Simulation summary

SrRuNiSi2 [I-4m2] | AM05 | DOS near E_F (about ±0.2 eV): 0.396 states/eV per atom
Sn3Ge4C [P3m1], at 3 GPa | r2SCAN+D3(BJ) | DOS near E_F (about ±0.2 eV): 0.133 states/eV per atom
tetragonal Pd₃ScZn₂ [#123] | WC | formation energy from the elements: -0.69 eV atom⁻¹
KRbH2F4 [I422], at 4 GPa | HSE06 hybrid DFT | theoretical bandgap energy: 9.53 eV
CdSiP2 [I-42d], +1.5% uniaxial strain along [100] | r2SCAN meta-GGA | theoretical bandgap energy: 1.55 eV [measured: unstrained CdSiP2 (I-42d): band gap 2.2 eV]
L12 Cu₃Fe | r2SCAN meta-GGA (remark: not the ground state; without LO-TO splitting) | highest optical phonon frequency at Γ: 252 cm^-1
SnSi5C6 [P3m1] | rev-vdW-DF2 | hole effective mass (harmonic mean over directions): 0.616 m0
orthorhombic AgBa₂O₃ [#71] | vdW-DF-cx | V/N: 17.7 Å³/atom